Simulation summary

compound  space group  system  method  V/N [Å^3/atom]  observed
MgZn2Te3  Cmc21  -  PBEsol  29.6  -
rhombohedral MgAl2GeO6  R3  -  SevenNet-0+D3(BJ) (machine-learned potential)  9.1  -
hexagonal Lu2CN2O2  P63/mmc  -  SevenNet-l3i5 (machine-learned potential)  13.2  -
monoclinic Ge4Si3C  Pm  (100) biaxial strain, ε = -3.6%  HSE06  17.6  -
trigonal CSi11  P3m1  -  GFN1-xTB (tight binding)  20.2  -
CsCl-type rhodium aluminide  -  (111) biaxial strain, ε = +2%  SCAN  13.3  -
HgO2  Pa-3  at 5 GPa  HSE06  13.1  HgO2 (Pbca) at ambient pressure: volume 14.62 Å³/atom (diffraction)
rhombohedral Sr2PtRh3  R-3m  -  PBEsol  18.6  -